DFT-PBEsol gives K3Au3Bi2 in P-6m2 a volume of 29 Å³ per atom.
PET-MAD-S 1.6 (machine-learned potential) gives TaAl in R-3m a volume of 17 Å³ per atom.
EAM (force field) predicts that L10 AuCu in P4/mmm (+0.5% biaxial strain in the (001) plane) has a volume of 14 Å³ per atom. Experiment gives unstrained AuCu (P4/mmm) a volume of 14.39 Å³/atom (diffraction).
DFT-PBE gives tetragonal YSc3Al3N7 in I4mm, #107 a volume of 11 Å³ per atom.
DFT (LDA) predicts that Sc2Sb2S3Te3 in Cm has a volume of 26 Å³ per atom.
DFT-r2SCAN predicts that RbScO2 in P63/mmc (-1.5% biaxial strain in the (0001) plane) has a volume of 14 Å³ per atom. As measured, unstrained RbScO2 (P63/mmc) has a volume of 14.63 Å³/atom (diffraction).
DFT (LDA) gives cubic CsGeI3 in Pm-3m, #221 a volume of 38 Å³ per atom. When CsGeI3 (R3m) is measured, the volume is 42.79 Å³/atom (293 K, diffraction).
rigid-ion Morse (force field) predicts that trigonal ordered Mg0.5Zn0.5O in P3m1, #156 (+2.4% biaxial strain parallel to (0001)) has a volume of 12 Å³ per atom.